Calculated properties

formula  space group  system  experiment  theory  remark  result
Sr2BiVO6  I4/m  -  -  PBE  -  directionally averaged hole effective mass (harmonic mean) 0.339 mₑ
ZrGe3O8  C222  -3% biaxial strain parallel to (100)  -  PET-OMat-S (machine-learned potential)  -  V/N 11.4 Å3/atom
CaCu5-type SrCu5  P6/mmm  +4.5% biaxial strain parallel to (0001)  unstrained SrCu5 (P6/mmm): volume = 16.21 Å³/atom (diffraction)  r2SCAN  -  V/N 16.6 Å3/atom
Fe2Co3PtNi6  Pm  +2% biaxial strain in the (010) plane  -  EAM (force field)  -  strain energy per atom 3.744 meV atom⁻¹; average in-plane stress (σxx + σyy)/2 (tensile > 0) 2.432 GPa
Cu4SiCO6  C2  at a pressure of 4 GPa  -  HSE03  -  calculated minimum direct band gap 2.790 eV
germanium(II) sulfide  -  free-standing 2D crystal, in the GeSe lattice  -  r2SCAN+rVV10  -  CBM depth below vacuum 3.49 eV
bismuth tellurium iodide  -  free-standing 2D crystal, both in-plane lattice constants changed by +2%  -  HSE03  -  calculated minimum direct band gap 2.234 eV
alpha-Sn  Fd-3m  -  volume = 34.19 Å³/atom (diffraction)  PET-OMat-S (machine-learned potential)  -  V/N 36.8 Å3/atom
Heusler Co2MnSi  Fm-3m  -  -  r2SCAN  without LO-TO splitting  top zone-centre optical mode 328 1/cm
Bh CoPt  P-6m2  at a pressure of 4 GPa  CoPt (P4/mmm) at ambient pressure: volume = 13.34 Å³/atom (diffraction)  PBEsol  -  V/N 12.9 Å3/atom
In2AlAs3  I-4m2  [110] axis strained by -3%, remaining dimensions unchanged  -  r2SCAN  -  softest optical mode frequency at q = 0 (negative if unstable) 50.79 1/cm
Al4GeO8  C2/m  -  -  MACE-MPA-0 (machine-learned potential)  -  softest optical mode frequency at q = 0 (negative if unstable) 157.1 1/cm
AuCu3In2  P-6m2  -  -  r2SCAN  doubtful: it includes the strain energy of another functional's geometry  ΔEf 0.04 eV/atom
SnSi3  Cm  -  -  SevenNet-0 (machine-learned potential)  -  V/N 23.3 Å3/atom
Co4Pd8PbSb3  Pmm2  -  -  PBE  -  maximum site-projected spin moment 1.550 μB
ZrSn3S8  -  sheet, +1.5% uniaxial strain in its plane, at right angles to a shortest lattice vector, other dimensions held  -  PBE  -  directionally averaged hole effective mass (harmonic mean) 0.380 mₑ; strain energy per atom 1.381 meV atom⁻¹; uniaxial stress (tension positive) 0.890 N/m
zinc-blende cadmium monosulfide  F-43m  -  a = 5.818 Å, density = 4.82 g/cm³ (cubic)  PBEsol  -  unit-cell edge length a 5.835 Å; mass density 4.831 g cm⁻³; mean nearest-neighbour (NN) spacing 2.526 Å
Ca2P  R-3m  -1% biaxial strain parallel to (0001)  -  PBE+D3(BJ)  -  calculated bandgap 0.00 eV
WMo2S6  P3m1  -  -  rev-vdW-DF2  -  V/N 17.9 Å3/atom
MgZr11Si8  P4/m  -  -  PET-OMat-S (machine-learned potential)  -  V/N 18.7 Å3/atom
MgZnSi2O6  R3  [11-20] axis strained uniaxially by -3.6%  -  r2SCAN  -  strain energy per atom 13.96 meV atom⁻¹; uniaxial stress (+ tensile, − compressive) -13.88 GPa
Pd2Ni6Ge7Si  Pm  +0.5% biaxial strain parallel to (001)  -  SevenNet-0 (machine-learned potential)  -  strain energy per atom 0.275 meV atom⁻¹; average in-plane stress (σxx + σyy)/2 (tensile > 0) 0.608 GPa
V2RhCoGe2  Pmn21  -  -  PBEsol  -  unit-cell edge length a 3.716 Å; cell length b 6.032 Å; length of lattice vector c 7.098 Å; mass density 8.537 g cm⁻³; mean nearest-neighbour (NN) spacing 2.404 Å
CaTiCo10  P6/mmm  ε_biax = -4.5% in the (0001) plane, all other strains zero  -  PBE  doubtful  mean nearest-neighbour (NN) spacing 2.374 Å; shortest center-to-vertex distance in the Ca coordination polyhedron 2.632 Å; largest Ca–ligand distance in the first coordination shell 2.632 Å